Calculated properties

With HSE06, we obtain for rhombohedral Ga₂B₅As₂Sb₅ (R3m, #160) a near-Fermi-level density of states (DOS, window half-width ≈ 0.4 eV) of 0.104 states/eV per atom.

Calculations on luzonite Cu₃AsS₄ (+3% strain along [100], no Poisson relaxation) with HSE03 (remark: doubtful) yield a calculated energy gap of 0.92 eV. As measured, unstrained Cu3AsS4 (I-42m) has a band gap of 1.2 eV.

Calculations on hexagonal W₂P₃ (P6̄m2, #187) with optPBE-vdW yield an incompressibility of 173 GPa.

With r2SCAN, we obtain for Ti7Ge (Pm-3) an incompressibility of 117 GPa.

Calculations on tetragonal Cu₂GaBSe₄ (I4̄, #82) with evGW0@r2SCAN yield a calculated smallest direct gap of 1.916 eV.

Calculations on orthorhombic Cs₃H₂F (Immm, #71) (ε_biax = +1.5% in the (001) plane) with r2SCAN+D3(BJ) yield a calculated energy gap of 3.17 eV.

With PET-MAD-S 1.6 (machine-learned potential), we obtain for hexagonal Sc₂N (P6₃mc, #186) (ε_biax = +1.2% in the (112̄0) plane) (remark: without LO-TO splitting) a highest optical phonon frequency at Γ of 440 1/cm.

Calculations on orthorhombic Hg₆S₅Se (Pmm2, #25) with r2SCAN yield an E_form of -0.23 eV atom⁻¹.

With PBEsol, we obtain for TiTaAl2 (Cmmm) an E_form of -0.33 eV atom⁻¹.

Calculations on tetragonal ordered In₀.₂₅Ga₀.₇₅As (I4̄2m, #121) (under 6 GPa pressure) with HSE06 yield a calculated smallest direct gap of 1.502 eV. Experimentally, In0.25Ga0.75As (alloy, F-43m) has a band gap of 1.18 eV (film, strained on GaAs, optical measurement).

With LDA, we obtain for MgBeZn2O4 (I-42m) a calculated smallest direct gap of 2.181 eV.

Calculations on tetragonal MgPd₅Se (P4/mmm, #123) with r2SCAN yield a cell volume per atom of 16.0 Å³ per atom.

With vdW-DF2, we obtain for MgLaNi4 (F-43m) a calculated energy gap of 0.00 eV. As measured, it has a band gap of 0 eV (a metal, no gap).

Calculations on tetragonal ordered AgGe₀.₅Sn₀.₅ (P4/mmm, #123) with SCAN+rVV10 (remark: doubtful) yield an average Fermi velocity of 10.71 10⁵ m/s.

Calculations on In3AsO4 (P63) with HSE06 yield an elastic modulus C13 of 7.06 GPa, an elastic modulus C33 of 36.64 GPa, an elastic modulus C44 of 13.67 GPa, a Poisson's ratio (Hill) of 0.168, an isotropic aggregate VP of 2.298 km/s and a shear sound speed (polycrystalline) of 1.451 km/s.

With PET-OMat-S (machine-learned potential), we obtain for tetragonal Sc₂NbGaC (P4/mmm, #123) an incompressibility of 120 GPa.

Calculations on ZrIr2Cu (P4/mmm) with PBEsol yield an elastic modulus C13 of 194.9 GPa, an elastic modulus C33 of 342.0 GPa, an elastic modulus C44 of 125.5 GPa, a directionally averaged bare plasma frequency of 4.660 eV, an unscreened plasma energy in the basal plane of 5.127 eV and a Drude plasma energy ħω_p along the c axis of 3.550 eV.

Calculations on tetragonal HfSb₂ (P4/nmm, #129) with r2SCAN yield a near-Fermi-level density of states (DOS, window half-width ≈ 0.2 eV) of 0.353 states/eV per atom.

Calculations on 1T-NbSe₂ with PBEsol+DMFT yield a largest screened d-shell local moment in the paramagnetic phase of 0.157 μB, a highest instantaneous on-site magnetic moment of the d electrons of 1.714 μB and a quasiparticle mass enhancement of 1.133.

Calculations on monoclinic HfSn₃S₆Se₂ (C2/m, #12) with B3PW91 yield a calculated energy gap of 1.57 eV.

With HSE06, we obtain for monoclinic CsBiSeS (Cm, #8) (remark: doubtful: it includes the strain energy of another functional's geometry) a CsBiSe₂–CsBiS₂ mixing energy (R3m endmembers as reference) of 5.846 meV atom⁻¹.

With MEAM (force field), we obtain for cubic V₂Pd (Fd3̄m, #227) a lowest optical phonon frequency at Γ (imaginary shown as negative) of 178.8 1/cm.

With HSE06, we obtain for tetragonal LiNaAlGaS₄ (I4̄, #82) a calculated energy gap of 4.39 eV.

Calculations on tetragonal Sc₃Pd₂Mg (P4/mmm, #123) (cell parameters taken from Sc₃Pd₂Zn) with r2SCAN+rVV10 (remark: doubtful: the average over energy may be far from the value at the Fermi level itself, and can even change the other way) yield a near-Fermi-level density of states (DOS, window half-width ≈ 0.2 eV) of 0.580 states/eV per atom.

With HSE06, we obtain for In3AlP3As (Amm2) a calculated smallest direct gap of 1.680 eV.

Calculations on antifluorite Li₂O (ε_biax = -1.5% in the (110) plane) with PET-OMat-S (machine-learned potential) yield a strain energy per atom of 2.324 meV atom⁻¹ and a mean in-plane stress σ∥ (positive = tensile) of -3.090 GPa.

With sX-LDA, we obtain for tetragonal Sr₂MnO₂Cl₂ (I4/mmm, #139) a calculated energy gap of 1.96 eV.

Calculations on rhombohedral CaCu₄P₂ (R3̄m, #166) with optB88-vdW yield a near-Fermi-level density of states (DOS, window half-width ≈ 0.2 eV) of 0.180 states/eV per atom.

With r2SCAN, we obtain for monoclinic Na₄AuIBrCl (P2/m, #10) a shortest Au–X distance (X in the first shell) of 3.031 Å and a d_max from Au to its first coordination shell of 3.042 Å.

With HSE06, we obtain for Cd5ZnS5Te (Cm) a calculated energy gap of 0.37 eV.

With GW (G₀W₀@r2SCAN), we obtain for tetragonal InHCl (I4/mmm, #139) (under 4 GPa pressure) a calculated energy gap of 3.78 eV.

Calculations on Si9Ge3N16 (P1) with r2SCAN yield a volumetric mass density of 3.777 g/cm3, a mean nearest-neighbour distance of 1.738 Å, a unit cell dimension a of 5.692 Å, a unit cell dimension b of 7.856 Å, a lattice constant c of 7.877 Å and an average bond length from Si to its 4 closest atoms of 1.737 Å.